NaYbSe2 (R-3m): calculated and measured properties

Net moment: lab: 0.375 μB (saturation moment per atom, single crystal, in a saturating field, in the basal plane, 0.47 K, high-field magnetization); 0.1225 μB (saturation moment per atom, single crystal, in a saturating field, along c, 0.47 K, pulsed-field magnetization) | calculated: r2SCAN+rVV10 0 μB/atom; DFT-r2SCAN 0 μB/atom
Volume: lab: 24.67 Å³/atom (298 K, diffraction) | calculated: DFT-r2SCAN 24.53 Å³/atom; DFT-PBE 25.19 Å³/atom; DFT-PBEsol 24.12 Å³/atom; r2SCAN+rVV10 24.57 Å³/atom; PET-OMat-S (machine-learned potential) 25.23 Å³/atom
Band gap: lab: 1.9 eV (optical gap, roughly, at an unstated temperature, by optical absorption) | calculated: r2SCAN+rVV10 0.00 eV; DFT-HSE06 1.50 eV; WC 0.00 eV; DFT-PBEsol 0.00 eV; DFT-r2SCAN 0.00 eV